## 3R-silver indium oxide
optB88-vdW results
calculated direct gap E_g,dir: 1.063 eV
experiment: smallest direct gap = 3.0 eV (3-layer polytype, powder, diffuse reflectance)

## Al₂As₂Ga₂InP₃ (010) (space group Cm), film 8.0 angstroms in thickness
DFT-PBE results
mean nearest-neighbour (NN) spacing: 2.400 angstrom
film thickness measured between the outermost atomic centers: 6.883 angstrom
shortest nearest-neighbor distance: 2.342 angstrom

## ε-iron monosilicide (001) (space group P2₁3), film 4.4 angstroms in thickness
DFT-r2SCAN results
remark: doubtful: it includes the strain energy of another functional's geometry
γ_surf: 1.99 J/m²

## CN₃Zr₄ (space group R3̄m)
DFT-PBE results
lattice parameter a: 3.273 angstrom
cell length c: 32.04 angstrom